Simulation summary

## In4Al2P3Sb3 [P3m1], +1.5% uniaxial strain along [0001]
r2SCAN meta-GGA results
average volume per atom: 28.7 A^3/atom

## Si$_2$GeSn [Pm], +4.5% biaxial strain in the (010) plane
GFN1-xTB (tight binding) results
average volume per atom: 25.3 A^3/atom

## Al$_2$In$_2$P$_3$Sb [Amm2], Ima2 order
PET-MAD-S 1.6+D3(BJ) (machine-learned potential) results
average volume per atom: 24.7 A^3/atom

## Sn$_2$Ag$_3$Au$_3$ [Amm2], -3.6% biaxial strain in the (001) plane
DFT-LDA results
average volume per atom: 17.5 A^3/atom

## Ge$_3$Si$_5$ [Cmm2], -0.8% uniaxial strain along [010]
Tersoff (force field) results
average volume per atom: 20.9 A^3/atom

## HfGeO$_4$ (hafnium germanate) [P-4m2], at 3 GPa
CHGNet 0.3.0 (machine-learned potential) results
average volume per atom: 10.8 A^3/atom
observed: HfGeO4 (I41/a) at ambient pressure: volume = 10.34 Å³/atom (diffraction)

## PbAl$_2$BaO$_6$ [R32], at 3 GPa
GGA-PBE results
average volume per atom: 11.5 A^3/atom

## Ti$_2$ZrHfN$_4$ [Pmmm], +1.6% biaxial strain in the (010) plane
SevenNet-l3i5 (machine-learned potential) results
average volume per atom: 11.2 A^3/atom

## TaSiC$_2$ [P3m1]
r2SCAN meta-GGA results
average volume per atom: 12.2 A^3/atom

## Cs2AuScCl6 [P-3m1]
GGA-PBEsol results
average volume per atom: 28.4 A^3/atom

## GaInSc$_4$N$_6$ [Pm]
PET-OMAD-S (machine-learned potential) results
average volume per atom: 11.1 A^3/atom

## VBr$_2$ (vanadium(II) bromide) [P-3m1]
DFT-LDA results
remark: not the ground state
average volume per atom: 23.5 A^3/atom

## NiCoGe$_2$ [Pmc2$_1$]
CHGNet 0.3.0 (machine-learned potential) results
average volume per atom: 13.4 A^3/atom

## wurtzite magnesium sulfide
GGA-PBEsol results
average volume per atom: 22.5 A^3/atom
observed: MgS (Fm-3m): volume = 17.61 Å³/atom (diffraction)

## B2 cobalt aluminide [Pm-3m], +2.25% uniaxial strain along [001]
PET-MAD-S 1.6 (machine-learned potential) results
average volume per atom: 11.4 A^3/atom

## Al4TeSeS2 [No. 156]
PBE+D3(BJ) results
average volume per atom: 24.2 A^3/atom

## Ca2ZrTiO6 [Pmm2]
GGA-PBE results
average volume per atom: 13.8 A^3/atom

## V$_2$Ti$_3$N$_5$ [Immm]
r2SCAN meta-GGA results
average volume per atom: 9.2 A^3/atom

## NbO$_2$ (niobium dioxide) [I4$_1$/amd]
GGA-PBE results
average volume per atom: 12.0 A^3/atom
observed: NbO2 (I41/a): volume = 11.69 Å³/atom (diffraction)

## CuPb$_2$TeO$_6$ [Fm-3m]
MACE-MPA-0 (machine-learned potential) results
remark: doubtful: it relaxed to a cell whose proportions differ from the given one's by over 8%
average volume per atom: 13.6 A^3/atom

## Sc2TiAlO6 [P4/mmm]
GGA-PBEsol results
average volume per atom: 10.2 A^3/atom

## TaAl [P4/mmm]
GGA-PBE results
average volume per atom: 16.8 A^3/atom

## Nb2GaC MAX phase [P63/mmc]
GGA-PBEsol results
average volume per atom: 14.2 A^3/atom

## hcp rhodium [P6$_3$/mmc], +0.8% uniaxial strain along [11-20]
GFN1-xTB (tight binding) results
average volume per atom: 14.4 A^3/atom
observed: unstrained Rh (Fm-3m): volume = 13.75 Å³/atom (diffraction)

## Sr3Ti2SnO9 [P4/mmm]
GGA-PBE results
average volume per atom: 12.8 A^3/atom

## AlGa$_3$Sc$_3$N$_7$ [Cm]
r2SCAN meta-GGA results
average volume per atom: 10.2 A^3/atom

## MoNbN$_2$ [Cm]
GGA-PBEsol results
average volume per atom: 10.2 A^3/atom

## rutile titanium dioxide [P4$_2$/mnm], +2% uniaxial strain along [001]
GGA-PBEsol results
average volume per atom: 10.4 A^3/atom
observed: unstrained TiO2 (P42/mnm): volume = 10.41 Å³/atom (diffraction)

## SnSi$_2$Ge$_3$ [Imm2], -2% uniaxial strain along [010]
GFN1-xTB (tight binding) results
average volume per atom: 24.2 A^3/atom

## LiTaO$_3$ (lithium tantalate) [R-3c]
revPBE results
average volume per atom: 11.1 A^3/atom
observed: LiTaO3 (R3c): volume = 10.56 Å³/atom (diffraction)

## AlCu [Pm-3m]
GGA-PBE results
average volume per atom: 13.5 A^3/atom
observed: AlCu (C2/m): volume = 14.03 Å³/atom (diffraction)

## BaSrTi$_2$O$_6$ (BST50) [Fm-3m], -4.5% biaxial strain in the (001) plane
GGA-PBE results
average volume per atom: 12.0 A^3/atom